formula, symmetry, system, lab value, theory, remark, result
cubic SrVO3, Pm-3m, spins ferromagnetic, -, SCAN, doubtful, largest spin moment on one atom 0.969 μB
ZrTiSe4, P2/m, -0.75% biaxial strain in the (100) plane, -, r2SCAN+D3(BJ), -, lattice constant a 6.107 Å; lattice constant b 3.643 Å; lattice constant c 6.313 Å; density 5.379 g/cm³; mean distance to the nearest neighbour 2.585 Å; shortest distance from Ti to its first shell of neighbours 2.570 Å
FeB, Pnma, +1% uniaxial strain along [001], "unstrained FeB (Pnma): volume = 8.23 Å³/atom (300 K, diffraction)", MACE-MPA-0 (machine-learned potential), -, volume 7.8 Å³ per atom
NaCl-type AgCl, -, started as P21/m, volume = 21.33 Å³/atom (diffraction), GFN1-xTB (tight binding), -, volume 21.7 Å³ per atom
FeBC, P63mc, -1% biaxial strain in the (11-20) plane, -, PBE, -, "density of states within about 0.2 eV of the Fermi level 0.471 states/eV per atom; spin polarisation near the Fermi level -24.77 %; largest spin moment on one atom 2.437 μB; energy relative to the unstrained cell 2.362 meV/atom; mean in-plane stress, positive in tension -4.123 GPa"
Ag5NiSn2, Pmm2, +2% uniaxial strain along [100], -, PBE, -, density of states within about 0.2 eV of the Fermi level 0.354 states/eV per atom
Sn4S2SeTe, Pmmm, on the lattice of Cd4S2SeTe, -, PBE, -, calculated band gap 0.00 eV
fluorite MgF2, Fm-3m, -, -, revPBE, -, mean electron effective mass 0.50 electron masses